Simulation summary

1. monoclinic Rb₂UBr₆ (space group C2/m, no. 12): r2SCAN+rVV10 V/N 35.6 Å^3/atom
2. orthorhombic TlSrI₃ (space group Cmcm, no. 63): r2SCAN+rVV10 V/N 42.1 Å^3/atom
3. triclinic LiOsMoO₆ (space group P1, no. 1): r2SCAN V/N 12.1 Å^3/atom
4. cubic CaRhSi (space group P2₁3, no. 198): r2SCAN V/N 20.9 Å^3/atom
5. tetragonal Ta₃Os₅ (space group I4/mmm, no. 139): PBE V/N 15.7 Å^3/atom
6. fluor-topaz (Al₂SiO₄F₂): r2SCAN V/N 9.5 Å^3/atom; vs lab value: volume = 9.57 Å³/atom (298 K, diffraction)
7. Na5W14O44 (space group P-1): r2SCAN V/N 13.5 Å^3/atom
8. tetragonal LiSrInAs₂ (space group I4̄m2, no. 119): r2SCAN V/N 23.8 Å^3/atom